First-principles data

HSE06 hybrid DFT gives Pb2ZnO2Cl2 (C2/m) (at the lattice parameters of Sn2ZnO2Cl2) a computed band gap of 3.67 eV.
HSE06 hybrid DFT predicts that CaIr2Sn7 (I4/mmm) has a computed band gap of 0.00 eV.
GW (G₀W₀@PBEsol) predicts that In2AlGa3Se6 (P1) (ordered, space group Cm) has a computed band gap of 1.65 eV.
HSE06 hybrid DFT gives Ba8Sn3GeP8 (P1) (-1.6% biaxial strain in the (001) plane) a computed band gap of 0.80 eV.
DFT (PBEsol) gives Ti5FeZn4 (P4/mmm) (at the lattice parameters of Zr5FeZn4) a computed band gap of 0.00 eV.
HSE06 hybrid DFT gives SbGa3Se4Te2 (Cm) a computed band gap of 1.37 eV.
DFT (PBEsol) predicts that ordered Mg0.5Hg0.25Zn0.25Te (Cm) has a computed band gap of 0.94 eV.
DFT (PBEsol) gives CsHSb2MoO9 (P21/c) (on the lattice of CsHP2MoO9) a computed band gap of 2.31 eV.
DFT (PBEsol) gives NpFe2Si2 (I4/mmm) (under biaxial strain of +4.5% in the (001) plane, other dimensions fixed) a computed band gap of 0.00 eV.
AM05 predicts that BeHg3S4 (P-43m) has a computed band gap of 0.42 eV.
M06-SX gives nitrogen (C2221) (under an applied pressure of 0.5 GPa) a computed band gap of 10.12 eV. Experimentally, N2 (Pa-3) has an optical gap of 8.5 eV (film, 6 K, VUV absorption).
WC predicts that VNi (P4/mmm) has a computed band gap of 0.00 eV.